First-principles data

Ca₄AsNbS₈ (space group C2/m) was studied in DFT-PBE (remark: without LO-TO splitting), where its highest-frequency Γ mode without LO–TO splitting equals 347 cm-1.
Within GFN1-xTB (tight binding), ordered InP₀.₄As₀.₆ (space group R3m) is found to have a volume per atom of 27.4 Å3/atom.
Within PET-OMAD-S (machine-learned potential), the Ru-Mg compound RuMg (space group P4/mmm) is found to have a volume per atom of 15.0 Å3/atom.
Within PET-OMAD-S (machine-learned potential), ordered Ge₀.₂Si₀.₈C (space group Cm) (ε_[010] = +1.5%, uniaxial) is found to have a volume per atom of 10.7 Å3/atom.
cubic HfPbO₃ (space group Pm-3m) was studied in RPBE (remark: doubtful), where its m_h* (harmonic average over directions) equals 1.778 m_e.
MoTaS₃Te (space group P3m1) was studied in DFT (LDA), where its volume per atom equals 18.8 Å3/atom.
Within DFT-PBEsol, karrooite (Ti₂MgO₅) (space group Cmcm) is found to have a volume per atom of 11.3 Å3/atom. Experimentally, it has a volume of 11.37 Å³/atom (diffraction).
Within DFT-r2SCAN, the strontium manganese oxide Sr₃Mn₂O₈ (space group R-3m) (fixed Ba₃Mn₂O₈ cell) is found to have an average nearest-neighbor distance ⟨d_NN⟩ of 1.904 Å and a mean first-shell distance at the Sr site of 2.833 Å.
Within DFT-PBEsol, the bismuth ruthenium iron oxide BiRuFe₂O₆ (space group R3) ((0001) biaxial strain, ε = +1%) (remark: doubtful) is found to have a lattice strain perpendicular to the (0001) planes of -1.496 %.
2H-GaAs (ε_[11-20] = +1.2%, uniaxial) was studied in GFN1-xTB (tight binding), where its lowest zone-center optical phonon frequency (negative if imaginary) equals 47.08 cm-1.
the Pt-Al compound PtAl₃ (space group P4/mmm) was studied in PET-OMat-S (machine-learned potential), where its volume per atom equals 15.6 Å3/atom.
Pt₅SSe₆Te₃ (space group P3m1) ((0001) biaxial strain, ε = +1%) was studied in r²SCAN+rVV10, where its N(E) within ~0.4 eV of E_F equals 0.322 states/eV per atom.
Within DFT-PBE, the Co-Pt-Ni compound CoPtNi (space group I4mm) is found to have a volume per atom of 12.7 Å3/atom.
Within DFT-PBE, ordered In₀.₅Ga₀.₅As (space group P3m1) ((0001) biaxial strain, ε = -1%) is found to have a lattice parameter along the a axis of 4.168 Å, a unit cell dimension c of 6.985 Å, a mass density of 5.283 g/cm³, an average nearest-neighbor distance ⟨d_NN⟩ of 2.533 Å, a shortest As–neighbor distance in the first coordination shell of 2.493 Å and a longest As bond length in the first coordination shell of 2.678 Å.
AlGaAsSb (space group P3m1) ((0001) biaxial strain, ε = -1%) was studied in SCAN, where its electron effective mass m* equals 0.40 m_e.
PaOBr3 (space group C2/m) (+1.2% shear strain between [100] and [010]) was studied in r²SCAN+D3(BJ), where its calculated band gap equals 2.07 eV.
Within HSE06@PBE, Sb₂WO₆ (space group Aea2) is found to have a calculated band gap of 2.22 eV. Experiment gives Sb2WO6 (P-1) a band gap of 2.38 eV (nanostructure, UV-vis absorption edge of a suspension).
Within PBE0, cubic TiSrO₃ (space group Pm-3m) ((111) biaxial strain, ε = +0.75%) is found to have a calculated smallest direct gap of 4.342 eV. In experiments on unstrained TiSrO3 (cubic perovskite, Pm-3m), the smallest direct gap is 3.75 eV (Γ-Γ).
Pb2TiBiO6 (space group Fm-3m) (at 4 GPa) was studied in DFT-PBE, where its N(E) within ~0.2 eV of E_F equals 0.201 states/eV per atom.
H₂CoO₂ (space group Cm) (fixed H₂CdO₂ cell) was studied in DFT-PBEsol, where its average nearest-neighbor distance ⟨d_NN⟩ equals 1.165 Å and its average Co-site bond length (6 nearest neighbors) equals 2.142 Å.
Within GW (G0W0 from PBEsol), ordered Ga₀.₅Al₀.₅N (space group P3m1) is found to have a calculated smallest direct gap of 3.728 eV.
Within MACE-MPA-0 (machine-learned potential), MnCoPtCu (space group Pmmm) (remark: without LO-TO splitting) is found to have a highest-frequency Γ mode without LO–TO splitting of 242 cm-1.
Within optB88-vdW, ZrSnS₂Te₂ (space group P-6m2) is found to have a volume per atom of 27.2 Å3/atom.
Within DFT-PBE, ordered InP₀.₈As₀.₂ (space group Imm2) (uniaxial [010] strain of +3%, laterally clamped) is found to have an E_strain of 7.428 meV atom⁻¹ and a uniaxial stress σ (positive in tension) of 2.849 GPa.